{"compound": "PtSn2S4Se2", "system": "freestanding sheet, +0.8% biaxial strain in its plane", "method": "HSE06@PBE", "calculated Eg [eV]": 2.17}
{"compound": "trigonal NbW2 intermetallic", "space_group": "P-3m1, no. 164", "method": "PBEsol", "DOS near EF (about ±0.2 eV) [states/eV per atom]": 0.443, "average electron speed at the Fermi level [10⁵ m/s]": 8.202, "ħω_p (directional average) [eV]": 7.772, "ħω_p,ab [eV]": 7.825, "Drude plasma energy ħω_p along the c axis [eV]": 7.666, "(ρλ)_avg over directions [10⁻¹⁶ Ω m²]": 7.909}
{"compound": "trigonal WMoPt3Al7 intermetallic", "space_group": "P312, no. 149", "method": "PBE", "volume per atom [A^3/atom]": 15.3}
{"compound": "B1 tantalum carbide", "system": "-3% biaxial strain in the (001) plane", "method": "r2SCAN+rVV10", "volume per atom [A^3/atom]": 10.5, "measured": "unstrained TaC (Fm-3m): volume 11.04 Å³/atom (diffraction)"}